First-principles data

| compound | symmetry | system | functional | result | observed |
|---|---|---|---|---|---|
| calcium chromate(VI) | I41/amd, No. 141 | temperature: 300 | HSE06 | lattice thermal cond. κ_latt ∥ c (T = 300 K, HSE06, Boltzmann eq.) 6.03 W/(m K) | - |
| PbCaTe2 | P4/mmm, No. 123 | temperature: 300 | HSE06 | lattice thermal cond. κ_latt ∥ c (T = 300 K, HSE06, Boltzmann eq.) 2.42 W/(m K) | - |
| MgAg2SiSe3S | Pc, No. 7 | temperature: 300 | HSE06 | lattice thermal cond. κ_latt ∥ c (T = 300 K, HSE06, Boltzmann eq.) 0.73 W/(m K) | - |
| olivine-type Mg2SiSe4 | - | temperature: 300 | HSE06 | lattice thermal cond. κ_latt ∥ c (T = 300 K, HSE06, Boltzmann eq.) 3.75 W/(m K) | - |
| WIn6O12 | R-3, No. 148 | temperature: 300 | HSE06 | lattice thermal cond. κ_latt ∥ c (T = 300 K, HSE06, Boltzmann eq.) 3.46 W/(m K) | - |
| AlY3O6 | Cmc21, No. 36 | temperature: 300 | HSE06 | lattice thermal cond. κ_latt ∥ c (T = 300 K, HSE06, Boltzmann eq.) 5.88 W/(m K) | - |
| Sn2O3 | P21/c | temperature: 300 | HSE06+D3 | lattice thermal cond. κ_latt ∥ c (T = 300 K, HSE06, Boltzmann eq.) 13.67 W/(m K); increase in lattice thermal conductivity on isotopic purification at 300 K (HSE06) 2.9 % | - |
| sulvanite-type copper tantalum sulfide | - | temperature: 300 | HSE06 | lattice thermal cond. κ_latt ∥ c (T = 300 K, HSE06, Boltzmann eq.) 4.75 W/(m K) | - |
| AlZn2AgO4 | I-42m, No. 121 | temperature: 300 | HSE06 | lattice thermal cond. κ_latt ∥ c (T = 300 K, HSE06, Boltzmann eq.) 5.13 W/(m K) | - |
| SnCoNb half-Heusler | - | temperature: 300 | HSE06 | lattice thermal cond. κ_latt ∥ c (T = 300 K, HSE06, Boltzmann eq.) 23.90 W/(m K) | thermal conductivity 10.8 W/(m K) (polycrystal, 95% dense, 295 K, less the electrons' part, laser flash) |
| MgCd2ZnSe4 | I-4 | temperature: 300 | HSE06 | lattice thermal cond. κ_latt ∥ c (T = 300 K, HSE06, Boltzmann eq.) 5.67 W/(m K) | - |
| BeHg3Se4 | I-42m, No. 121 | temperature: 300 | HSE06 | lattice thermal cond. κ_latt ∥ c (T = 300 K, HSE06, Boltzmann eq.) 0.98 W/(m K) | - |
| Mg2OTe | Pmmn | temperature: 300 | HSE06 | lattice thermal cond. κ_latt ∥ c (T = 300 K, HSE06, Boltzmann eq.) 2.95 W/(m K) | - |
| Ga2Sr2GeO7 | P21, No. 4 | temperature: 300 | HSE06 | lattice thermal cond. κ_latt ∥ c (T = 300 K, HSE06, Boltzmann eq.) 2.06 W/(m K) | - |
| PtZnO3 | R3c, No. 161 | temperature: 300 | HSE06 | lattice thermal cond. κ_latt ∥ c (T = 300 K, HSE06, Boltzmann eq.) 18.56 W/(m K) | - |
| magnesium zirconium trioxide | R3c, No. 161 | temperature: 300 | HSE06 | lattice thermal cond. κ_latt ∥ c (T = 300 K, HSE06, Boltzmann eq.) 11.12 W/(m K) | - |